hybrid DFT (HSE06) gives KBa<sub>2</sub>BiO [P4/mmm, tetragonal] a V/N of 31.4 Å³/atom. hybrid DFT (HSE06) predicts that TiVN [P4/nmm, tetragonal] has a V/N of 10.8 Å³/atom. PET-OMAD-S (machine-learned potential) predicts that Zn<sub>2</sub>SiSeS<sub>3</sub> [P1, triclinic] has a V/N of 20.2 Å³/atom. BEEF-vdW gives tantalum pentoxide [Pmmn, orthorhombic] (under an applied pressure of 10 GPa) a V/N of 13.6 Å³/atom. As measured, Ta2O5 (Pmmm) at ambient pressure has a volume of 12.73 Å³/atom (diffraction). vdW-DF3-opt1 predicts that scheelite-type barium molybdate [I4<sub>1</sub>/a, tetragonal] (-1.5% equibiaxial strain in (001)) has a V/N of 16.1 Å³/atom. Experimentally, unstrained BaMoO4 (I41/a) has a volume of 16.67 Å³/atom (298 K, diffraction). DFT (r2SCAN) predicts that Cu<sub>2</sub>Al<sub>2</sub>SeTe<sub>3</sub> [C2, monoclinic] has a V/N of 25.9 Å³/atom. AM05 gives Ta<sub>3</sub>Mo<sub>5</sub> [P4/mmm, tetragonal] a V/N of 16.0 Å³/atom. hybrid DFT (HSE06) gives Pt<sub>4</sub>Cu [I4/mmm, tetragonal] a V/N of 14.5 Å³/atom. DFT-PBEsol gives TiRh<sub>2</sub>Al<sub>3</sub> [P4/mmm, tetragonal] (+0.75% equibiaxial strain in (001)) a V/N of 14.1 Å³/atom. DFT-PBEsol predicts that CdInGaSe2Te2 [C2] has a V/N of 30.2 Å³/atom. DFT-PBEsol predicts that TaWGe<sub>2</sub>Si<sub>2</sub> [Cmmm, orthorhombic] has a V/N of 14.6 Å³/atom. DFT-PBEsol gives AlAs [P42/mnm] (-2.4% uniaxial strain along [110]) a V/N of 23.9 Å³/atom. Experiment gives unstrained AlAs (F-43m) a volume of 22.67 Å³/atom (diffraction). MEAM (force field) predicts that omega-phase titanium has a V/N of 17.7 Å³/atom. Experimentally, Ti (P63/mmc) has a volume of 17.66 Å³/atom (diffraction). MACE-MPA-0 (machine-learned potential) gives AgInSTe [Cc] a V/N of 29.9 Å³/atom. r2SCAN+D3(BJ) gives Zr<sub>6</sub>Zn<sub>2</sub>P [P-62m, hexagonal] a V/N of 19.5 Å³/atom. r2SCAN+rVV10 predicts that inverse perovskite Sc<sub>3</sub>InN has a V/N of 17.5 Å³/atom. When Sc3InN (Pm-3m) is measured, the volume is 17.60 Å³/atom (diffraction).